Calculated properties

- triniobium germanide [P4<sub>2</sub>/n]: r2SCAN bulk modulus B 185 GPa
- CaNi<sub>2</sub>Si [P6<sub>3</sub>/mmc]: LDA bulk modulus B 93 GPa
- Cu<sub>3</sub>Nb<sub>2</sub>O<sub>8</sub> [P-1]: r²SCAN+U bulk modulus B 121 GPa
- As<sub>2</sub>CaNi<sub>2</sub> [I4/mmm]: r²SCAN+rVV10 bulk modulus B 98 GPa
- crednerite CuMnO<sub>2</sub>: r²SCAN+U+rVV10 bulk modulus B 134 GPa [lab value: bulk modulus = 116 GPa (monoclinic distorted delafossite, powder, synchrotron XRD in diamond anvil cell)]
- CuPt<sub>2</sub>Sn [I4/mmm]: LDA bulk modulus B 218 GPa
- Ba<sub>2</sub>Br<sub>6</sub>Cd [P2<sub>1</sub>/c]: r2SCAN bulk modulus B 21 GPa
- V2Al3 [P4/m]: r2SCAN bulk modulus B 145 GPa
- Ca<sub>3</sub>Fe<sub>12</sub>O<sub>48</sub>Ti<sub>16</sub>V [R3]: r²SCAN+U bulk modulus B 207 GPa
- cubic dizirconium carbide: r2SCAN bulk modulus B 133 GPa
- La<sub>2</sub>Ni<sub>2</sub>Te [P6<sub>3</sub>/mmc]: r²SCAN+rVV10 bulk modulus B 74 GPa
- Fe<sub>10</sub>LuSi<sub>2</sub> [Immm]: r2SCAN bulk modulus B 143 GPa
- C<sub>4</sub>Hf<sub>4</sub>Zr [P-1]: r2SCAN bulk modulus B 201 GPa
- Y6Bi5Te [C2/m]: r²SCAN+rVV10 bulk modulus B 62 GPa
- Hf<sub>2</sub>HgN [Cmcm]: r2SCAN bulk modulus B 160 GPa
- Hf<sub>3</sub>N<sub>4</sub>Zr<sub>2</sub> [C2/m]: PBEsol bulk modulus B 232 GPa